DFT results

Compound; Symmetry; Method; Atomic volume [Å3/atom]; observed
CsHfF₅; P4/mmm; r2SCAN; 22; -
Zn₂VN₃; Cmc2₁; LDA; 11; -
BaLuCuS₃; Cmcm; r²SCAN+rVV10; 22; -
TbSiBO₅; P3₁; r2SCAN; 11; -
CsF5; I4/mmm; r2SCAN; 17; -
RbGe₃NbO₉; P6̄c2; r²SCAN+rVV10; 16; volume = 15.52 Å³/atom (diffraction)
LiTaO2; P63/mmc; r2SCAN; 10; -
NaCoP₂S₆; P312; r²SCAN+rVV10; 20; -
PdBe₂B; P3̄m1; r2SCAN; 10; -
Na₂MgGeO₄; I4̄; r2SCAN; 13; -
CsLiMoO4; F-43m; r²SCAN+rVV10; 21; -
ThGa3; Pm-3m; r2SCAN; 21; -